First-principles data

Within r²SCAN, a neutral H interstitial defect (H_i) in yttrium scandium sulfide (YSc2S3) (space group P-3m1) (24-atom simulation cell) is found to have a density of states within about 0.4 eV of the Fermi level of 0.458 states/eV per atom. TaWSe3Te (space group Imm2) was studied in HSE03, where its density of states within about 0.4 eV of the Fermi level equals 0.378 states/eV per atom. Within r2SCAN+D4, a Ca substitutional on Mg (Ca_Mg) (next to 1 Al, 3 Mg and 12 Zn) in intermetallic Mg3Zn8Al (space group R3m) (doped with 16.7% calcium) is found to have a density of states within about 0.4 eV of the Fermi level of 0.299 states/eV per atom. C1 N1 Si2 Ti4 (space group P-3m1) was studied in HSE, where its density of states within about 0.4 eV of the Fermi level equals 0.319 states/eV per atom. Within BEEF-vdW, intermetallic MgTiAuAg (space group F-43m) is found to have a density of states within about 0.4 eV of the Fermi level of 0.652 states/eV per atom. Within GGA-PBEsol, a neutral Al antisite on the Pd site (Al_Pd) (site 1 of 5) in intermetallic Sc3Pd12Al (space group P4/mmm) (32-atom simulation cell) is found to have a density of states within about 0.4 eV of the Fermi level of 0.494 states/eV per atom. A neutral Pt vacancy defect (v_Pt) (site 2 of 3) in Pt3 S2 Se6 Zr1 (space group P3m1) (36-atom simulation cell) was studied in rev-vdW-DF2, where its density of states within about 0.4 eV of the Fermi level equals 0.366 states/eV per atom. A neutral Fe vacancy defect (v_Fe) (site 2 of 2) in iron rhodium antimonide (Fe3RhSb8) (space group P2/m) (24-atom simulation cell) was studied in OFR2, where its density of states within about 0.4 eV of the Fermi level equals 0.578 states/eV per atom, its spin polarisation near the Fermi level equals -2.12 %, its net spin moment of the cell equals 1.519 μB and its largest spin moment on one atom equals 0.665 μB. An Y substitutional on La (Y_La) (next to 1 Bi, 3 Sb and 2 Te) in Bi1 La6 Sb3 Te2 (space group P-1) (1/18 substitution) was studied in WC, where its density of states within about 0.4 eV of the Fermi level equals 0.390 states/eV per atom. Within HISS, a neutral Rh vacancy (5-fold site) in MgRh6Si4 (space group P-6m2) (33-atom cell) is found to have a density of states within about 0.4 eV of the Fermi level of 0.252 states/eV per atom. YPd4P2 (space group C2/m) was studied in AM05, where its density of states within about 0.4 eV of the Fermi level equals 0.409 states/eV per atom. Neutral interstitial As (As_i) in zirconium iridium arsenide (ZrIrAs) (space group Imm2) (24-atom simulation cell) was studied in vdW-DF-cx, where its density of states within about 0.4 eV of the Fermi level equals 0.409 states/eV per atom. intermetallic La4Ga3Tl (space group Pmm2) was studied in r²SCAN, where its density of states within about 0.4 eV of the Fermi level equals 0.903 states/eV per atom. Pt substituting for Ni in NiAl (space group I41/amd) (1 in 18) was studied in HSE, where its density of states within about 0.4 eV of the Fermi level equals 0.173 states/eV per atom. A neutral Ge vacancy defect (v_Ge) in strontium rhodium iridium germanide (SrRhIrGe2) (space group I-4m2) (25-atom simulation cell) was studied in r²SCAN, where its density of states within about 0.4 eV of the Fermi level equals 0.374 states/eV per atom. A neutral Pd vacancy defect (v_Pd) (next to 1 In, 7 Pd and 3 Sn) in intermetallic Pd8InSn2 (space group Immm) (33-atom simulation cell) was studied in r²SCAN, where its density of states within about 0.4 eV of the Fermi level equals 0.332 states/eV per atom. intermetallic Ba2PtPdGa6 (space group R-3m) was studied in r²SCAN, where its density of states within about 0.4 eV of the Fermi level equals 0.261 states/eV per atom. In the lab, ZrMn6Sn6 (P6/mmm) shows an ordered moment of 2.11 μB (powder, for Mn, 2 K, neutron diffraction). Within LDA, intermetallic ZrMn6Sn6 (space group P6/mmm) is found to have a density of states within about 0.4 eV of the Fermi level of 0.634 states/eV per atom, a spin polarisation near the Fermi level of 1.64 % and a largest spin moment on one atom of 2.141 μB. A neutral B interstitial defect (B_i) in intermetallic NbMo7 (space group R-3m) (32-atom simulation cell) was studied in r²SCAN, where its density of states within about 0.4 eV of the Fermi level equals 0.554 states/eV per atom. A Cd substitutional on Ag (Cd_Ag) in intermetallic AgAl4 (space group I4/mmm) (1/5 substitution) was studied in HSE (remark: doubtful), where its density of states within about 0.4 eV of the Fermi level equals 0.318 states/eV per atom. cadmium cobalt oxide (CdCoO2) (space group P4/mmm) was studied in GGA-PBEsol, where its density of states within about 0.4 eV of the Fermi level equals 0.877 states/eV per atom, its spin polarisation near the Fermi level equals -85.71 %, its shear modulus (Hill average) equals 38.22 GPa, its Young's modulus (Hill average) equals 106.5 GPa, its largest spin moment on one atom equals 2.590 μB and its energy of mixing from CdO and CoO in the Fm-3m structure equals 194.7 meV/atom. Within r²SCAN, Li substituting for Mg (site 2 of 5) in Mg15Bi (space group P-6m2) (1 in 30) is found to have a density of states within about 0.4 eV of the Fermi level of 0.396 states/eV per atom. Within r²SCAN, a two-dimensional crystal of silver technetium bromide (Ag2TcBr6) is found to have a density of states within about 0.4 eV of the Fermi level of 0.845 states/eV per atom. A Cu substitutional on Ni (Cu_Ni) in intermetallic NbIrNiZn (space group I-4m2) (1/8 substitution) was studied in GGA-PBEsol (remark: doubtful: the average over energy may be far from the value at the Fermi level itself, and can even change the other way), where its density of states within about 0.4 eV of the Fermi level equals 0.584 states/eV per atom.